Computed values

| crystal | space group | system | experimental value | method | remark | result |
|---|---|---|---|---|---|---|
| Sc$_2$Zn$_4$AlGa$_3$ | C222, No. 21 | on the lattice of Y2Zn4AlGa3 | - | DFT-r2SCAN | - | lowest optical-branch frequency at the BZ center (negative for an imaginary mode) 29.44 cm⁻¹ |
| FrBiBr$_6$ | R-3, No. 148 | +2.25% biaxial strain in the (11-20) plane, other dimensions held | - | r2SCAN+rVV10 | - | computed band gap 0.33 eV |
| Ti3Cu2Zn | P4/mmm | - | - | LAK | - | density of states within about 0.2 eV of the Fermi energy 0.574 states/eV per atom; spin polarisation of the electronic states near the Fermi level -10.26 %; largest atomic spin magnetic moment 0.710 Bohr magnetons |
| Ti$_2$NbSn | Fm-3m, No. 225 | - | - | DFT-PBEsol | - | E$_{form}$ -0.31 eV atom⁻¹ |
| ordered Hg$_{0.5}$Cd$_{0.5}$Se | R3m, No. 160 | - | - | DFT-HSE06 | - | computed minimum direct band gap 0.476 eV |
| PtCo4Pd | P2/m | - | - | PBEsol+DMFT | - | largest persistent d-electron local moment in the paramagnet 1.205 Bohr magnetons; max. d-shell μ$_{inst}$ 1.767 Bohr magnetons; QP mass enhancement 2.831 |
| Sn$_3$Ge$_2$Pb | I-4m2, No. 119 | - | - | rev-vdW-DF2 | - | K$_0$ 36 GPa |
| Mg$_2$ZnO$_3$ | I4/mmm, No. 139 | - | - | DFT-PBEsol | - | volume per atom 9.5 Å3/atom |
| ScLi₂RbP₂ | P3̄m1 | - | - | DFT-HSE06 | - | E$_{form}$ -0.91 eV atom⁻¹ |
| MgNb2O6 | C2/m | on the lattice of MgV2O6 | unstrained MgNb2O6 (Pbcn): optical gap 4.2 eV (single crystal, 15 K, optical absorption edge) | DFT-r2SCAN | - | computed band gap 4.34 eV |
| ScHfN$_2$ | P4/mmm, No. 123 | - | - | DFT-HSE06 | doubtful: it includes the strain energy of another functional's geometry | E$_{form}$ -2.00 eV atom⁻¹ |
| wolframite-type magnesium wolframate | P2/c, No. 13 | +1.6% biaxial strain in the (001) plane | MgWO4 (P2/c): optical gap 4.17 eV (at an unstated temperature, by ultraviolet–visible spectroscopy, on a sample made by solid-state reaction) | mTASK | - | computed band gap 4.43 eV |
| LiBaP | P4/nmm, No. 129 | - | - | SevenNet-l3i5 (machine-learned potential) | without LO-TO splitting | ω$_{max}$(Γ) 343 cm⁻¹ |
| SrAlZn2Si2 | P-3m1 | - | - | BEEF-vdW | - | volume per atom 19.6 Å3/atom |
| Cs$_2$RuBr$_2$Cl$_4$ | I4/mmm, No. 139 | - | - | PBEsol+DMFT | - | computed band gap 0.37 eV |
| AuCd$_2$AlS$_4$ | I-42m, No. 121 | - | - | DFT-HSE06 | - | E$_{form}$ -0.72 eV atom⁻¹ |
| LaMoNAs | P4/nmm | - | - | DFT-r2SCAN | - | E$_{form}$ -0.79 eV atom⁻¹ |
| IrSF | P3m1, No. 156 | at 6 GPa | - | HSE06+D3 | - | unit-cell edge length a 3.321 angstrom; unit-cell parameter c 4.432 angstrom; ρ 9.545 g/cc; avg. NN distance r$_{NN}$ 2.231 angstrom; distance from iridium to the closest atom in its first coordination shell 2.230 angstrom; first-shell Ir bond distance (max.) 2.233 angstrom |
| MgZn$_5$Te$_6$ | P3m1, No. 156 | - | - | r2SCAN0 | - | computed minimum direct band gap 3.248 eV |
| double antiperovskite Li$_6$OSI$_2$ | - | - | - | MACE-MPA-0 (machine-learned potential) | - | E$_{form}$ -1.45 eV atom⁻¹ |
| K$_2$PtTe$_2$ | Cmc2$_1$, No. 36 | - | - | DFT-HSE06 | - | computed band gap 1.86 eV |
| KBiTeSe | R3m, No. 160 | - | - | DFT-r2SCAN | - | unit-cell edge length a 4.421 angstrom; unit-cell parameter c 23.95 angstrom; ρ 5.587 g/cc; avg. NN distance r$_{NN}$ 3.113 angstrom; Te–neighbour distance averaged over the 6 closest atoms 3.346 angstrom |
| Zn$_4$As$_2$IBr | I-4, No. 82 | +0.8% biaxial strain in the (100) plane | - | DFT-r2SCAN | without LO-TO splitting | ω$_{max}$(Γ) 295 cm⁻¹ |
| Ca$_4$PSbO | I4mm, No. 107 | - | - | DFT-PBEsol | - | computed minimum direct band gap 1.221 eV |
| Sc3Ir3Rh3Al2Ga | Imm2 | - | - | DFT-r2SCAN | - | E$_{form}$ -1.08 eV atom⁻¹ |
| A15 Nb3Ga | Pm-3n | - | - | PBEsol+DMFT | - | largest persistent d-electron local moment in the paramagnet 0.168 Bohr magnetons; max. d-shell μ$_{inst}$ 1.735 Bohr magnetons; QP mass enhancement 1.136 |
| Ti$_2$VMo$_9$ | Immm, No. 71 | - | - | DFT-HSE06 | - | E$_{form}$ -0.09 eV atom⁻¹ |
| AgInAl$_3$ | I4mm, No. 107 | - | - | DFT-PBEsol | - | ρ 5.225 g/cc; avg. NN distance r$_{NN}$ 2.683 angstrom; Ag–neighbour distance averaged over the 5 closest atoms 2.617 angstrom |
| GaAlB$_2$P$_4$ | Pm, No. 6 | -2.4% biaxial strain in the (100) plane, other dimensions held | - | MACE-MPA-0 (machine-learned potential) | - | energy relative to the unstrained structure 13.28 meV atom⁻¹; direction-averaged in-plane stress σ$_{ip}$ (positive for tension) -5.937 GPa |
| Bi$_2$SnO$_5$ | Cmc2$_1$, No. 36 | - | - | DFT (LDA) | - | E$_{form}$ -1.39 eV atom⁻¹ |
| B5N3P2 | Cm | - | - | DFT-PBEsol | - | density of states within about 0.4 eV of the Fermi energy 0.147 states/eV per atom |
| Ti$_5$Ir | P4/mmm, No. 123 | - | - | DFT-PBEsol | - | volume per atom 15.9 Å3/atom |